First-principles data

Task: estimate the rev-vdW-DF2 result for tetragonal MgSnO₂ (P4/nmm).
Answer: ΔEf -1.96 eV atom⁻¹

Task: estimate the DFT-PBEsol result for rhombohedral V₂Ag₄GaSi (R-3m) (remark: doubtful: it includes the strain energy of another functional's geometry).
Answer: ΔEf 0.33 eV atom⁻¹

Q: What does PET-OMat-S (machine-learned potential) give for RuCo (R-3m)?
A: The ΔEf is 0.20 eV atom⁻¹.

Task: estimate the SevenNet-l3i5 (machine-learned potential) result for tetragonal ordered YSc₀.₅Ga₀.₅N₂ (I4/mmm).
Answer: ΔEf -1.21 eV atom⁻¹

Task: estimate the DFT-PBE result for orthorhombic CaTaCo₅Ni₅ (Cmm2) (remark: doubtful: it includes the strain energy of another functional's geometry).
Answer: ΔEf 0.10 eV atom⁻¹

Task: estimate the SevenNet-l3i5 (machine-learned potential) result for rhombohedral CuAlO₂ (R3m).
Answer: ΔEf -1.62 eV atom⁻¹

Q: What does PBE+D3(BJ) give for hexagonal ordered W₀.₅Mo₀.₅PI (P-6m2)?
A: The ΔEf is 0.15 eV atom⁻¹.

Task: estimate the PET-OMAD-S (machine-learned potential) result for WSn2 (P6222).
Answer: ΔEf 0.41 eV atom⁻¹

Q: What does DFT-PBE give for cubic ordered Hf₀.₇₅Ti₀.₂₅O₂ (P-43m)?
A: The ΔEf is -3.40 eV atom⁻¹.

Task: estimate the DFT-PBE result for rhombohedral Sb₂Al₃As₅ (R3m).
Answer: ΔEf -0.17 eV atom⁻¹

Q: What does DFT (LDA) give for trigonal Pd₂In₃ (P-3m1) (remark: doubtful: it includes the strain energy of another functional's geometry)?
A: The ΔEf is -0.44 eV atom⁻¹.
In the lab, Pd2In3 (P-3m1) shows a formation enthalpy of -285 kJ/mol (300 K, high-temperature direct drop calorimetry).

Task: estimate the DFT-PBEsol result for orthorhombic ordered AlAs₀.₂₅Sb₀.₇₅ (Amm2).
Answer: ΔEf -0.16 eV atom⁻¹

Q: What does SevenNet-0+D3(BJ) (machine-learned potential) give for SnO2 (R32)?
A: The ΔEf is -1.29 eV atom⁻¹.
In the lab, SnO2 (rutile, P42/mnm) shows a formation enthalpy of -138.8 kcal/mol.

Q: What does DFT-PBE give for rhombohedral Li₂TiWO₆ (R3)?
A: The ΔEf is -2.49 eV atom⁻¹.

Q: What does DFT-PBEsol give for rhombohedral ordered Na₀.₅Li₀.₅TaO₃ (R32)?
A: The ΔEf is -2.72 eV atom⁻¹.

Task: estimate the WC result for tetragonal CaAl₂HfO₆ (I-42m) (remark: doubtful: it includes the strain energy of another functional's geometry).
Answer: ΔEf -3.21 eV atom⁻¹